{"formula": "Ta4Co7Ag", "sg": "R-3m", "case": "-2% uniaxial strain along [1-100]", "xc": "PBEsol", "density of states within about 0.4 eV of the Fermi level [states/eV per atom]": 1.354, "spin polarisation near the Fermi level [%]": -2.24, "largest spin moment on one atom [μB]": 0.092, "energy relative to the unstrained cell [meV/atom]": 5.220, "uniaxial stress, positive in tension [GPa]": -6.721}
{"formula": "Pb2ZrSnO6", "sg": "P4/mmm, No. 123", "xc": "DD-PBE0", "onset of strong absorption (10 per μm) [eV]": 4.423, "reflectance at 589 nm [%]": 17.12, "refractive index at 589 nm": 2.411, "extinction coefficient at 589 nm": 0.000, "refractive index at 193 nm": 2.611, "extinction coefficient at 193 nm": 1.255}
{"formula": "TiNb2Si2", "sg": "P4/mbm, No. 127", "case": "biaxial ε_∥ = -2.25%, (001) plane", "xc": "HSE06", "calculated band gap [eV]": 0.0}
{"formula": "Rh3IrAl4", "sg": "P4/mmm", "case": "at 5 GPa", "xc": "r²SCAN", "lattice constant a [Å]": 2.959, "lattice constant c [Å]": 11.86, "density [g/cm³]": 9.743, "mean distance to the nearest neighbour [Å]": 2.560, "shortest distance from Rh to its first shell of neighbours [Å]": 2.556, "longest distance from Rh to its first shell of neighbours [Å]": 2.562}
{"formula": "tetragonal lanthanum orthovanadate", "sg": "I41/amd, No. 141", "xc": "DD-r2SCANH", "calculated band gap [eV]": 5.6, "lab value": "LaVO4 (P21/c): optical gap 3.4 eV (roughly, from a Tauc plot that assumes an indirect gap, at room temperature, by diffuse reflectance, on a polycrystal)"}
{"formula": "Sc4WMn5", "sg": "P4/mmm, No. 123", "case": "ferromagnetically ordered", "xc": "HSE06", "remark": "doubtful: it includes the strain energy of another functional's geometry", "energy of formation [eV per atom]": 0.5}
{"formula": "SrIn", "sg": "R-3m", "case": "started as CuPt type", "xc": "HSE12s", "elastic constant C13 [GPa]": 13.80, "elastic constant C33 [GPa]": 65.72, "elastic constant C44 [GPa]": 19.61, "energy relative to the R-3m structure [meV/atom]": 143.5, "Poisson's ratio (Hill average)": 0.337, "longitudinal speed of sound in a polycrystal [km/s]": 2.753}
{"formula": "MgAg2F8", "sg": "I422, No. 97", "xc": "PET-MAD-S 1.6 (machine-learned potential)", "energy of formation [eV per atom]": -1.9}